First-principles data

Q: What does DFT-PBEsol give for trigonal YNaOS (P3m1) (remark: doubtful)?
A: The harmonic mean of the directional hole effective masses is 4.726 m₀.

Task: estimate the HSE06@PBE result for monoclinic ordered MoS<sub>0.25</sub>Se<sub>1.5</sub>Te<sub>0.25</sub> (Pm) (+4.5% uniaxial strain along [010]).
Answer: calculated band-gap energy 1.0 eV

Q: What does MACE-MPA-0 (machine-learned potential) give for tetragonal ordered HfGe<sub>0.5</sub>Si<sub>0.5</sub>O<sub>4</sub> (I-4)?
A: The Voigt–Reuss–Hill shear modulus is 96.47 GPa, the Hill-averaged Young's modulus is 252.9 GPa, the elastic stiffness coefficient c<sub>11</sub> is 411.2 GPa, the elastic stiffness coefficient c<sub>12</sub> is 168.2 GPa, the elastic stiffness coefficient c<sub>13</sub> is 140.1 GPa and the elastic stiffness coefficient c<sub>33</sub> is 311.9 GPa.

Q: What does revPBE give for TiTaC2 (P4/mmm)?
A: The Debye temperature from elastic constants is 700.4 K.

Task: estimate the HSE06@PBE result for rhombohedral ordered CaMg<sub>0.5</sub>Zn<sub>1.5</sub>O<sub>3</sub> (R3) (-3% biaxial strain in the (0001) plane, other dimensions held).
Answer: calculated band-gap energy 3.5 eV

Task: estimate the DFT-PBE result for an atomically thin sheet of HfVSe<sub>2</sub>Te<sub>2</sub> (-1% uniaxial strain along a shortest lattice vector).
Answer: in-plane transverse strain 0.339 %

Task: estimate the HSEsol result for orthorhombic CrSBr (Pmmn) (at 6 GPa).
Answer: largest single-site spin moment (m<sub>max</sub>) 3.057 Bohr magnetons
Measurements on CrSBr (Pmmn) find an ordered moment of 3.09 μB (for Cr, at 1.8 K, by neutron diffraction, on a powder).

Task: estimate the DFT-PBEsol result for monoclinic GePb<sub>5</sub>C<sub>5</sub>Sn (Cm) (+1% biaxial strain in the (001) plane).
Answer: unit-cell parameter a 6.704 angstrom, b lattice parameter 11.59 angstrom, lattice parameter c 6.580 angstrom, theoretical density 8.872 g/cc, average distance from each atom to its closest neighbor 2.290 angstrom and minimum first-shell distance around Ge 2.553 angstrom